Measurements on HgI (I4/mmm) find a volume of 34.92 Å³/atom (150 K, diffraction). moschelite (HgI) was studied in DFT-LDA (remark: doubtful: it relaxed to a cell whose proportions differ from the given one's by over 8%), where its V/N equals 30.6 A^3/atom.
Within PBE+U, Sr4CrO6 (#15) is found to have a cell parameter a of 9.735 angstrom, a unit cell dimension b of 9.724 angstrom, a cell length c of 6.954 angstrom and a cell angle beta (conventional cell) of 90.00 °.
Within r2SCAN meta-GGA, KLaHf2O6 (#225) is found to have a Hill-averaged shear modulus GH of 102.8 GPa, an aggregate Young's modulus Y (VRH) of 259.2 GPa, an elastic tensor component C11 of 373.5 GPa, an elastic tensor component C12 of 83.62 GPa and an elastic tensor component C44 of 81.52 GPa.
Within PET-OMat-S (machine-learned potential), Ti4C3N (#221) is found to have a V/N of 10.0 A^3/atom.